Task: estimate the TASK result for CdCl2-type NiCl2 (space group R-3m) (-2% biaxial strain in the (0001) plane).
Answer: magnetization M 0.67 μ_B/atom

Task: estimate the r²SCAN+rVV10 result for GeSi7C8 (space group P3m1) (+1% uniaxial strain along [0001]).
Answer: calculated E<sub>gap</sub> 2.23 eV

Q: What does PET-MAD-S 1.6 (machine-learned potential) give for TaNbP2 (space group Imm2) (+0.75% uniaxial strain along [010])?
A: The E<sub>strained</sub> − E<sub>unstrained</sub> is 0.662 meV atom⁻¹ and the stress along the uniaxial loading direction (positive for tension) is 1.761 GPa.

Q: What does PET-MAD-S 1.6 (machine-learned potential) give for O<sub>4</sub>TiW (space group Cmmm, orthorhombic)?
A: The lowest Γ-point phonon frequency excluding acoustic modes (imaginary reported as negative) is 108.6 cm-1.

Task: estimate the PBE result for BaSnP2O8 (space group C2/m).
Answer: unit-cell edge length a 8.366 angstrom, b 5.304 angstrom, cell length c 7.994 angstrom, mass density 4.185 g cm⁻³, average nearest-neighbor distance 1.691 angstrom and ∠(a, c) of the conventional cell 93.94 deg
Measurements on it find a = 8.214, b = 5.246, c = 7.894 Å (single crystal, single-crystal X-ray diffraction, on the paper's own axes) and a density of 4.369 g/cm³ (single crystal, 298 K, X-ray density, single-crystal X-ray diffraction).

Q: What does PET-OMAD-S (machine-learned potential) give for ordered Mg<sub>0.5</sub>Zn<sub>0.5</sub>O (space group R-3m, rhombohedral)?
A: The lowest Γ-point phonon frequency excluding acoustic modes (imaginary reported as negative) is 174.3 cm-1.

Task: estimate the PBEsol result for CGe<sub>2</sub>Si<sub>3</sub> (space group P3m1, trigonal) (P = 2 GPa).
Answer: density of electronic states g(E) within roughly 0.2 eV on either side of the Fermi level 0.153 states/eV per atom

Task: estimate the LDA result for NiCd (space group P-6m2).
Answer: density of states at the Fermi level 0.752 states/eV per atom